First-principles data

crystal; symmetry; case; expt.; functional; remark; result
Ga2AsP; Cm; (010)-oriented surface, d_slab = 5.9 Å; -; LDA; doubtful: it includes the strain energy of another functional's geometry; E_surf 0.84 J m⁻²
WMo3S4Se4; Cm; vanadium substitutional on molybdenum (site 3 of 3), doped with 8.33% vanadium; -; HSEsol; -; "calculated largest Eg near the Fermi energy 0.941 eV; calculated HOMO-LUMO energy gap ΔEHL 0.000 eV"
Pb4S2SeTe; C2/m; (100)-oriented surface, d_slab = 21.1 Å; -; r²SCAN; -; calculated band gap 0.92 eV
epsilon-InSe; -; two-dimensional (2D) nanosheet, number of layers: 3; -; r2SCAN+rVV10; -; VBM depth below vacuum 5.77 eV
wurtzite CdSe; -; (10-10)-oriented surface, d_slab = 7.5 Å; bulk CdSe (P63mc): band gap 1.74 eV (300 K); HSE06@PBE; -; calculated band gap 2.10 eV
SnGeSb2Te5; Cm; -; -; r²SCAN; -; formation energy from the elements -0.09 eV/atom
MgCd2ZnS4; P3m1; -; -; GGA-PBEsol; -; compression modulus 63 GPa
NaLiTaNbO6; R3; neutral O vacancy (3-fold site), 40-atom cell; -; HSE06@PBE; -; "calculated largest Eg near the Fermi energy 3.892 eV; calculated HOMO-LUMO energy gap ΔEHL 0.809 eV"
wurtzite BN; -; -; formation enthalpy -263.2 kJ/mol (powder, 298.15 K, fluorine bomb calorimetry); RPBE; doubtful: it includes the strain energy of another functional's geometry; formation energy from the elements -1.24 eV/atom
WTiSi4; P-1; -; -; GGA-PBE; -; electronic density of states near the Fermi level (within about 0.4 eV) 0.337 states/eV per atom
InGaAl2N4; P-42m; neutral gallium on the indium site, calculated in a cell of 32 atoms; -; HSE06@PBE; -; "calculated largest Eg near the Fermi energy 3.182 eV; calculated HOMO-LUMO energy gap ΔEHL 3.182 eV"
Ga2InP3; P3m1; titanium substitutional on gallium (site 1 of 2), 1-in-8 replacement; -; GGA-PBEsol; doubtful; "cell spin magnetic moment 0.998 Bohr magnetons; highest spin magnetic moment among all atomic sites 0.674 Bohr magnetons"
CaBrCl; P2/m; -; -; GGA-PBEsol; -; "frequency of the highest optical mode at Γ in the computed cell 230.7 1/cm; mixing enthalpy with respect to Pnnm CaBr2 and Pnnm CaCl2 3.638 meV per atom"
Zr5Al2C3; C2/m; neutral carbon on the aluminum site, calculated in a cell of 30 atoms; -; GGA-PBE; -; electronic density of states near the Fermi level (within about 0.4 eV) 0.368 states/eV per atom
2H-MoTe2; -; at a (0001) biaxial strain of +2%; unstrained MoTe2 (hexagonal, P63/mmc): a = 3.52, c = 13.97 Å; rev-vdW-DF2; doubtful; lattice parameter c 13.93 Å
CuFe; R-3m; (11-20)-oriented surface, d_slab = 6.2 Å; -; GGA-PBEsol; -; work function φ 4.36 eV
TiWCu2; P4mm; -; -; GGA-PBEsol; doubtful: it includes the strain energy of another functional's geometry; mixing enthalpy with respect to P4/nmm TiCu and P4/nmm WCu 57.69 meV per atom
CdSnAs2; R-3m; -; -; optB88-vdW; -; volume per atom 24.3 A^3/atom
Sn2SO3; R-3m; neutral Sn vacancy (6-fold site), 24-atom cell; -; WC; -; "cell spin magnetic moment 3.998 Bohr magnetons; highest spin magnetic moment among all atomic sites 0.504 Bohr magnetons"
TiNbAl6; Cmmm; neutral aluminum on the titanium site, calculated in a cell of 32 atoms; -; GGA-PBEsol; -; "avg. 1NN radial relaxation around the defect (+ outward, − inward) 0.036 Å; max. displacement of host atoms 0.046 Å"
Sn4SSe2Te; Pm; -; -; GLLB-SC; -; calculated direct band gap 1.222 eV
Cs2PbSnI4Br2; Pmmm; -; -; revPBE+D3(BJ); -; formation energy from the elements -1.59 eV/atom
V2HfSi; Fm-3m; (110)-oriented surface, d_slab = 8.6 Å; -; GGA-PBEsol; doubtful; E_surf 1.89 J m⁻²
InB2N3; P3m1; Zn substituting for In (site 2 of 2), 1 in 8; -; GGA-PBEsol; -; ΔE_sub -2.08 eV
TeI; -; selenium substitutional on iodine (2-fold site) in a sheet, 1-in-16 replacement; -; PBEsol+D3; doubtful; "cell spin magnetic moment 0.493 Bohr magnetons; highest spin magnetic moment among all atomic sites 0.096 Bohr magnetons"
SnSi4C2Ge3; Cm; neutral germanium interstitial, calculated in a cell of 30 atoms; -; r²SCAN; -; electronic density of states near the Fermi level (within about 0.4 eV) 0.040 states/eV per atom
SnGeSe4; I-4; neutral Sn vacancy, under +0.8% of biaxial strain in the (001) plane, 30-atom cell; -; HSE06; -; "calculated largest Eg near the Fermi energy 1.558 eV; calculated HOMO-LUMO energy gap ΔEHL 1.558 eV"
LaLuZr2O7; Imma; -; -; SevenNet-l3i5 (machine-learned potential); -; "Voigt–Reuss–Hill shear modulus 80.56 GPa; Young's modulus E in the Hill approximation 207.0 GPa; frequency of the highest optical mode at Γ in the computed cell 747.2 1/cm"
ZrTiGe2Si2; C2; (100) surface, 6.6 Å film; -; GGA-PBEsol; -; work function φ 4.14 eV
B2PN; P-4m2; -; -; GFN1-xTB (tight binding); -; "Voigt–Reuss–Hill shear modulus 190.8 GPa; Young's modulus E in the Hill approximation 450.6 GPa; elastic stiffness constant C11 512.4 GPa; elastic stiffness constant C12 48.33 GPa"
CoCuAl2; P4/mmm; -; -; MACE-MPA-0 (machine-learned potential); -; "Voigt–Reuss–Hill shear modulus 70.94 GPa; Young's modulus E in the Hill approximation 184.9 GPa; elastic stiffness constant C11 219.5 GPa; elastic stiffness constant C12 124.4 GPa; elastic stiffness constant C13 131.0 GPa; elastic stiffness constant C33 199.1 GPa"
GaAlN2; P3m1; (11-20)-oriented surface, d_slab = 4.7 Å; -; HSE06@PBE; -; VBM depth below vacuum 6.32 eV